Computed values

Within HSE, orthorhombic CeIrGa3 (space group Fmm2) is found to have a calculated band gap of 0.00 eV.

rhombohedral Zn2Al3 (space group R-3m) was studied in r2SCAN-L (remark: doubtful: it includes the strain energy of another functional's geometry), where its heat of formation equals 0.03 eV/atom.

Within r²SCAN, Mn2FeGa (space group F-43m) (-3% biaxial strain in the (001) plane) (remark: doubtful) is found to have a lowest optical phonon frequency at Γ (imaginary shown as negative) of 192.0 cm-1.

rhombohedral TiInSeS (space group R3m) was studied in GGA-PBEsol, where its heat of formation equals -0.97 eV/atom.

Within GGA-PBEsol, rhombohedral GeSi8C (space group R3m) (+1% biaxial strain in the (10-10) plane) (remark: without LO-TO splitting) is found to have a highest-frequency Γ mode without LO–TO splitting of 713 cm-1.

orthorhombic CdBe3Te4 (space group Pmm2) was studied in LDA (remark: doubtful: it includes the strain energy of another functional's geometry), where its heat of formation equals -0.30 eV/atom.

Within r²SCAN, chalcopyrite CuTlSe2 is found to have a V/N of 25.7 Å^3/atom. Experimentally, it has a volume of 24.81 Å³/atom (diffraction).

D03 Cu3Al was studied in PET-OMat-S (machine-learned potential), where its V/N equals 12.4 Å^3/atom.

Within evGW@r2SCAN, InAlPSb (space group Pmm2) is found to have a calculated band gap of 1.09 eV.

tetragonal PtCu (space group P4/mmm) was studied in OFR2, where its density of states N(E) averaged over approximately EF ± 0.2 eV equals 1.005 states/eV per atom and its Fermi-surface average of vF equals 3.748 10⁵ m/s.

Within HSE, hexagonal Zr2CSb (space group P63/mmc) is found to have a density of states N(E) averaged over approximately EF ± 0.2 eV of 0.427 states/eV per atom.

orthorhombic Mn3Ga2Al (space group Cmmm) (+3% shear strain between [010] and [001]) was studied in PET-OMat-S (machine-learned potential) (remark: without LO-TO splitting), where its highest-frequency Γ mode without LO–TO splitting equals 321 cm-1.

rhombohedral Rb2AuF (space group R-3m) was studied in GGA-PBEsol, where its harmonic mean of the directional hole effective masses equals 1.888 m_0, its Hill-averaged shear modulus GH equals 7.61 GPa, its modulus of elasticity (Hill average) equals 19.99 GPa, its single-crystal elastic constant C11 equals 23.80 GPa and its single-crystal elastic constant C12 equals 11.65 GPa.

cubic Sc2AlHg (space group Fm-3m) was studied in HSE (remark: without LO-TO splitting), where its highest-frequency Γ mode without LO–TO splitting equals 261 cm-1.

Within LDA, tetragonal Rb2LiIrCl6 (space group I4/m) (remark: doubtful: it includes the strain energy of another functional's geometry) is found to have a heat of formation of -1.57 eV/atom.

Within r²SCAN, tetragonal ordered Al0.5In0.5N (space group P-4m2) is found to have a highest zone-center phonon frequency of the computed cell of 663.2 cm-1 and an excess enthalpy over a mechanical mixture of F-43m AlN and F-43m InN of 64.17 meV atom⁻¹.

Within SevenNet-0 (machine-learned potential), hexagonal Ba2HgAuAs2 (space group P-6m2) (remark: without LO-TO splitting) is found to have a highest-frequency Γ mode without LO–TO splitting of 122 cm-1.

orthorhombic BaSrCaAs2 (space group Cmc21) was studied in HSE, where its calculated minimum direct band gap equals 1.891 eV.

monoclinic Cu2CdPbS2Se2 (space group C2) was studied in PET-OMAD-S (machine-learned potential), where its incompressibility equals 60 GPa.

Within WC, orthorhombic MgSe2 (space group Pnnm) is found to have a V/N of 23.5 Å^3/atom.

Within r²SCAN, orthorhombic Ga5N4P (space group Imm2) is found to have a density ρ of 5.633 g/cm^3, a mean nearest-neighbor separation of 1.989 Å, an a-axis lattice constant of 3.311 Å, a cell length b of 16.68 Å, a unit-cell edge length c of 4.649 Å and an avg. NN distance at the P site (4 neighbors) of 2.261 Å.

tetragonal Nb5Ag (space group P4/mmm) was studied in GGA-PBEsol, where its single-crystal elastic constant C33 equals 232.3 GPa, its single-crystal elastic constant C44 equals 24.78 GPa, its Poisson's ratio νH in the Hill approximation equals 0.395, its aggregate compressional wave velocity VP equals 4.963 km s⁻¹, its vt (polycrystal) equals 2.066 km s⁻¹ and its θD from elastic constants equals 268.0 K.

Within GGA-PBEsol, orthorhombic Si2CGe (space group Pmm2) (-0.75% uniaxial strain along [010]) is found to have a density ρ of 3.815 g/cm^3 and a mean nearest-neighbor separation of 2.069 Å.

Na2PbBr4 (space group Cmmm) was studied in r²SCAN, where its lowest optical phonon frequency at Γ (imaginary shown as negative) equals 38.40 cm-1, its average ε∞ equals 3.347 and its static refractive index n(0) averaged over directions equals 1.829.

Within WC, tetragonal CaLa2SnO (space group P4/mmm) is found to have a calculated band gap of 0.00 eV.

orthorhombic Sn3PbSi2 (space group Imm2) was studied in PET-OMAD-S (machine-learned potential), where its heat of formation equals 0.20 eV/atom.

Within GGA-PBEsol, ErMnIr4 (space group F-43m) (on the lattice of ErMnCo4) is found to have a density of states N(E) averaged over approximately EF ± 0.2 eV of 1.652 states/eV per atom, a spin polarisation of the electronic states near the Fermi level of -44.78 % and a max. atomic spin moment ms of 3.564 μB.

orthorhombic ordered In0.5Al0.5BN2 (space group Pmm2) was studied in PET-OMat-S (machine-learned potential), where its Hill-averaged shear modulus GH equals 131.4 GPa, its modulus of elasticity (Hill average) equals 329.1 GPa, its Poisson's ratio νH in the Hill approximation equals 0.253, its aggregate compressional wave velocity VP equals 8.944 km s⁻¹, its vt (polycrystal) equals 5.145 km s⁻¹ and its θD from elastic constants equals 812.5 K.

tetragonal Ta2NbRu2Cu (space group P4mm) was studied in GGA-PBEsol, where its density of states N(E) averaged over approximately EF ± 0.2 eV equals 0.757 states/eV per atom, its Hill-averaged shear modulus GH equals 71.35 GPa, its modulus of elasticity (Hill average) equals 194.1 GPa, its single-crystal elastic constant C11 equals 355.3 GPa, its single-crystal elastic constant C12 equals 169.9 GPa and its single-crystal elastic constant C13 equals 197.7 GPa.

monoclinic HgPtCl6 (space group C2/m) (+1.5% uniaxial strain along [001]) was studied in rVV10 (remark: without LO-TO splitting), where its highest-frequency Γ mode without LO–TO splitting equals 308 cm-1.

CsRb3Se2 (space group P-4m2) was studied in HSE03, where its calculated minimum direct band gap equals 2.445 eV.

Within PET-OMat-S+D3(BJ) (machine-learned potential), trigonal YAgSe2 (space group P-3m1) (remark: without LO-TO splitting) is found to have a highest-frequency Γ mode without LO–TO splitting of 211 cm-1.